First-principles data

SrRhIrGe$_{2}$ (strontium rhodium iridium germanide) in I$\bar{4}$m2; LDA; atomic volume: 18.1 Å3/atom
cubic double perovskite NbScPb$_{2}$O$_{6}$; PBEsol; atomic volume: 13.2 Å3/atom
Ta-Co-Mo compound Ta$_{5}$Co$_{4}$Mo in P4/mmm; rev-vdW-DF2; atomic volume: 14.5 Å3/atom
SnAu$_{4}$GeSb$_{2}$ in Imma, Imma-ordered, unlike-pair fraction 46%; r2SCAN; atomic volume: 22.1 Å3/atom
Mn$_{4}$Mg$_{2}$Se$_{4}$TeS in Cm; PET-OMat-S (machine-learned potential); atomic volume: 26.5 Å3/atom
Al$_{3}$GaSe$_{6}$ (aluminum gallium selenide) in Cm, (001) in-plane biaxial strain of +1.5%; PET-OMAD-S (machine-learned potential); atomic volume: 28.0 Å3/atom
VIrGe (vanadium iridium germanide) in P$\bar{4}$2m; PBEsol; atomic volume: 16.3 Å3/atom
Ge3Si5 in Pmm2; GFN1-xTB (tight binding); atomic volume: 22.8 Å3/atom
AlB2-type TiB$_{2}$, uniaxial strain ∥ [11$\bar{2}$0]: +1.2%; r2SCAN; atomic volume: 8.6 Å3/atom [experiment: unstrained TiB2 (P6/mmm): volume = 8.59 Å³/atom (diffraction)]
HfPdPtAl in F-43m; HSE06; atomic volume: 16.4 Å3/atom
BaIrSnO6 in P312; SevenNet-l3i5 (machine-learned potential); atomic volume: 16.3 Å3/atom
Co-Al compound Co$_{3}$Al$_{2}$ in R$\bar{3}$m, uniaxial strain ∥ [0001]: -1.6%; MACE-MPA-0 (machine-learned potential); atomic volume: 12.6 Å3/atom
Ru$_{2}$Ga$_{2}$Ge (ruthenium gallium germanide) in P$\bar{3}$m1; SG4; atomic volume: 15.3 Å3/atom
In5Al3P4Sb4 in R3m; PBEsol; atomic volume: 27.8 Å3/atom
ReW3S4Se4 in Imm2; HSE06+D3(BJ); atomic volume: 17.8 Å3/atom
LiCdI$_{3}$ (lithium cadmium iodide) in C2/m; r2SCAN+D3(BJ); atomic volume: 36.8 Å3/atom
C$_{4}$H$_{10}$N$_{2}$O$_{4}$ in P2$_{1}$2$_{1}$2$_{1}$, under 4 GPa; LDA; atomic volume: 6.7 Å3/atom [experiment: C4H10N2O4 (P212121) at ambient pressure: volume = 8.11 Å³/atom (diffraction)]
MgAgAlTe$_{3}$ (magnesium silver aluminum telluride) in Cm; PET-MAD-S 1.6 (machine-learned potential); atomic volume: 31.7 Å3/atom
C$_{17}$H$_{22}$B$_{10}$ in P$\bar{1}$, under 1.5 GPa; HSE06+D3(BJ); atomic volume: 8.2 Å3/atom [experiment: C17H22B10 (P-1) at ambient pressure: volume = 9.63 Å³/atom (293 K, diffraction)]
NSe2 in Im-3; BEEF-vdW; atomic volume: 27.7 Å3/atom
LiAlW$_{2}$O$_{8}$ (lithium aluminum tungsten oxide) in P$\bar{3}$m1; PBEsol; atomic volume: 12.8 Å3/atom
Pd7Al3 in C2/m, -2.4% biaxial strain in the (010) plane; r2SCAN; atomic volume: 14.1 Å3/atom
KAgPtF6 in P312, -1% biaxial strain in the (0001) plane; OFR2; atomic volume: 17.1 Å3/atom
P$_{2}$Br$_{3}$I$_{3}$ in P$\bar{6}$, under 3 GPa; r2SCAN+D3(BJ); atomic volume: 29.2 Å3/atom
Hg$_{3}$ZnSe$_{2}$Te$_{2}$ in Cmm2; r2SCAN; atomic volume: 30.7 Å3/atom
Zr6MnSn2 in P-62m; PBEsol; atomic volume: 20.8 Å3/atom
BaIrO$_{3}$ (barium iridium oxide) in P6$_{3}$/mmc; PET-OMAD-S (machine-learned potential); atomic volume: 14.3 Å3/atom [experiment: BaIrO3 (Pm-3m): volume = 13.79 Å³/atom (diffraction)]
GeBi$_{4}$STe$_{6}$ in P$\bar{3}$m1; r2SCAN+rVV10; atomic volume: 32.3 Å3/atom
Eu-Pt-Cu-Al compound Eu$_{2}$PtCuAl$_{4}$ in Amm2; r2SCAN; atomic volume: 20.5 Å3/atom
Fr₃RbK₂Bi₂ in #156; PBEsol; atomic volume: 51.7 Å3/atom
CO$_{2}$ in Pbcn, under 8 GPa; optB86b-vdW; atomic volume: 10.4 Å3/atom [experiment: CO2 (Pa-3) at ambient pressure: volume = 14.82 Å³/atom (150 K, diffraction)]
BaSrZr2O6 in P4/mmm; PET-OMAD-S (machine-learned potential); atomic volume: 14.4 Å3/atom